Simulation summary

Crystal & Space group & Case & Method & Remark & Ionization potential [eV] & experimental value \\
\hline
β-gallium selenide & #194 & sheet, 3 layers & HSE06@PBE & - & 5.70 & GaSe (P-6m2): ionisation energy = 5.4 eV (ultraviolet photoemission in ultrahigh vacuum) \\
orthorhombic Ba2PtH6(110) slab & #64 & 10.9 Å film & AM05 & - & 3.47 & - \\
cubic boron antimonide(110) slab & - & 7.5 Å film & GGA-PBE & - & 4.74 & - \\
rhombohedral rubidium hexafluoroantimonate(11-20) slab & #148 & 7.7 Å film & DFT-LDA & - & 9.98 & - \\
tetragonal Pb4SnSe5(100) slab & #139 & 4.3 Å film & GGA-PBEsol & - & 4.67 & - \\
GaAlPSb & P3m1 & (11-20) surface, 4.1 Å film & GGA-PBEsol & - & 5.47 & - \\
Sc3SbTe6 & - & sheet & HSEsol & - & 5.97 & - \\
ordered MoTe1.25Se0.75 & - & sheet & HSE & doubtful & 5.40 & - \\